1. ordered W0.5Mo0.5 (space group R-3m, no. 166), at 6 GPa: PBE volume 16.1 Å³/atom
2. Mg5ZnO6 (space group P-3m1, no. 164): LDA lattice constant a 2.953 Å, lattice constant c 14.44 Å, density 4.310 g/cm³, mean distance to the nearest neighbour 2.082 Å
3. GeSi2O6 (space group C222, no. 21): PBE lattice constant a 5.197 Å, lattice constant b 9.141 Å, lattice constant c 5.724 Å, density 2.745 g/cm³, mean distance to the nearest neighbour 1.647 Å, shortest distance from Si to its first shell of neighbours 1.630 Å
4. TaReS3Te (space group P3m1, no. 156): LDA volume 18.4 Å³/atom
5. ordered Si0.5Ge0.5 (space group Cm, no. 8): optB88-vdW calculated band gap 0.53 eV; vs lab value: Si0.5Ge0.5 (alloy, amorphous): optical gap 1.45 eV (film, hydrogenated a-Si,Ge:H, about 50 at.% Ge, glow discharge, Tauc plot)
6. Bi2Se2Te, sheet, +0.8% biaxial strain in its plane: LDA electron affinity 5.10 eV
7. Ba2ScBiO6 (space group P4/mmm, no. 123): MACE-MPA-0 (machine-learned potential) shear modulus (Hill average) 66.68 GPa, Young's modulus (Hill average) 165.5 GPa, elastic constant C11 216.9 GPa, elastic constant C12 47.17 GPa, elastic constant C13 53.38 GPa, elastic constant C33 217.7 GPa
8. Ag2Se (space group Pn-3m): PBE shear modulus (Hill average) 0.77 GPa, Young's modulus (Hill average) 2.29 GPa, elastic constant C11 35.95 GPa, elastic constant C12 34.17 GPa, elastic constant C44 0.70 GPa
9. GeSc2Te4, 2D slab: PBEsol mean distance to the nearest neighbour 2.827 Å, height between the outermost atoms 10.75 Å, lattice constant a 4.028 Å, mean distance from the Sc site to its 6 nearest neighbours 2.902 Å
10. Hf5CuSn3 (space group P6_3/mcm, no. 193): PBEsol density of states within about 0.4 eV of the Fermi level 0.707 states/eV per atom
11. CsCl-type TlI (space group Pm-3m, no. 221): r2SCAN+rVV10 lattice constant a 4.196 Å, density 7.448 g/cm³, mean distance to the nearest neighbour 3.634 Å, shortest distance from Tl to another atom 3.634 Å; vs lab value: a = 4.2 Å (CsCl type, 298 K), density 7.45 g/cm³ (cubic, calculated from crystal structure)
12. CoPt2Cu2 (space group R3m, no. 160): PET-OMat-S (machine-learned potential) (remark: without LO-TO splitting) top optical phonon 255 cm-1
13. alpha′-Ag3In, +1.5% biaxial strain in the (110) plane, other dimensions held: PBE density of states within about 0.2 eV of the Fermi level 0.295 states/eV per atom, mean Fermi velocity 12.30 10⁵ m/s
14. WMo3Ir2Pt2 (space group Pmm2): rSCAN calculated band gap 0.00 eV
15. SrMgCl4 (space group R-3m, no. 166): MS2 (remark: doubtful: it includes the strain energy of another functional's geometry) energy of formation -2.17 eV/atom
16. W2TaSi6 (space group Fmmm, no. 69): PBE+rVV10L density of states within about 0.2 eV of the Fermi level 0.264 states/eV per atom
17. BaLa2Ni2O7 (space group I4/mmm, no. 139): PBE+U energy of formation -2.58 eV/atom
18. CrNbCSi (space group R3m), at 1.5 GPa: PBEsol lattice constant a 2.961 Å, lattice constant c 19.13 Å, density 6.347 g/cm³, mean distance to the nearest neighbour 2.158 Å, shortest distance from Cr to its first shell of neighbours 1.941 Å, longest distance from Cr to its first shell of neighbours 1.941 Å
19. ordered Sc0.125In0.875N (space group C2/m, no. 12), -3% uniaxial strain along [001]: PET-OMat-S (machine-learned potential) energy relative to the unstrained cell 8.952 meV/atom, uniaxial stress, positive in tension -7.648 GPa
20. Ti2V3MoN6 (space group P3m1, no. 156), at 15 GPa: PBEsol density of states within about 0.4 eV of the Fermi level 0.641 states/eV per atom
21. WReS2Te2 (space group P-6m2, no. 187): PBE+D3(BJ) density of states within about 0.2 eV of the Fermi level 0.408 states/eV per atom
22. Li2NbBiO6 (space group R-3, no. 148), +2.25% biaxial strain in the (0001) plane: SCAN (remark: doubtful) hole mass (harmonic mean over directions) 2.228 m_e
23. AsF5 (space group I4/m, no. 87), +0.5% biaxial strain in the (001) plane: GLLB-SC calculated band gap 6.56 eV
24. fluorite-type HgF2: PW91 (remark: without LO-TO splitting) top optical phonon 231 cm-1
25. SnSi2O6 (space group C2, no. 5), -2.4% biaxial strain in the (100) plane: HSE06@PBE calculated smallest direct gap 5.474 eV
26. Cr3InN (space group Pm-3m, no. 221): PBEsol volume 11.6 Å³/atom
27. ordered Hf0.5Zr0.5NCl, 2D slab: PBE (remark: doubtful) electron affinity 4.52 eV
28. fcc Ta: LDA volume 17.7 Å³/atom; vs lab value: Ta (P-421m): volume 18.34 Å³/atom (diffraction)
29. Y3GaO6 (space group Cmc2_1, no. 36), +1% uniaxial strain along [001], other dimensions held: PBE0@PBE calculated band gap 6.28 eV; vs lab value: unstrained Y3GaO6 (Cmc21): band gap 5.49 eV (powder, UV-visible absorption)
30. 4H-SiC, +2.25% biaxial strain in the (0001) plane: non-SCC DFTB (tight binding) lowest optical phonon at the zone centre (negative if imaginary) 190.3 cm⁻¹
31. ordered PbHf0.5Ti0.5O3 (space group P4/mmm, no. 123): r2SCAN+rVV10 energy of formation -2.76 eV/atom
32. BaSrTi2O6 (space group P4/mmm), -2.4% biaxial strain in the (100) plane: revPBE energy relative to the unstrained cell 15.47 meV/atom, mean in-plane stress, positive in tension -8.461 GPa